When Mg3Pb3S4Se2 (Cm) is calculated with PBE0@PBE, the theoretical band gap Eg is 1.99 eV.
When WSnGe2O8 (P2/m) is calculated with DFT-PBEsol, the formation energy is -1.76 eV per atom.
When fcc nickel is calculated with DFT-PBE (remark: doubtful), the volumetric mass density is 8.948 g/cm³. When it is measured, the density is 8890 kg/m³ (298 K, 99.6% pure).
We ran DFT-PBEsol on F3 N3 Sb4 (C2/m, #12) (pressurized to 3 GPa) and found that its longest N–X distance (X = first-shell neighbor) is 2.986 Å and its relative volume variation is -5.274 %.
When C2 Ge1 Li3 (Imm2, #44) (same cell size and shape as Li₃SiC₂) is calculated with DFT-PBE, the average nearest-neighbor distance ⟨dNN⟩ is 1.887 Å and the average distance from the Ge site to its first coordination shell is 1.781 Å.
We ran PET-OMAD-S+D3(BJ) (machine-learned potential) on Sc3InN4 (C2/m) and found that its volume per atom is 11.2 Å^3/atom.
We ran DFT-PBEsol on chromium diantimonide (Pnn2, #34) (under uniaxial strain of -3.6% in the [010] direction) and found that its volume per atom is 21.5 Å^3/atom. Experiment gives unstrained CrSb2 (Pnnm) a volume of 22.59 Å³/atom (diffraction).
When Ge1 Si3 Ti2 (C2, #5) is calculated with DFT-PBE, the lattice constant a is 4.872 Å, the unit-cell parameter b is 8.375 Å, the c is 4.957 Å, the volumetric mass density is 4.759 g/cm³, the average nearest-neighbor distance ⟨dNN⟩ is 2.570 Å and the angle β between the conventional lattice vectors a and c is 119.4 °.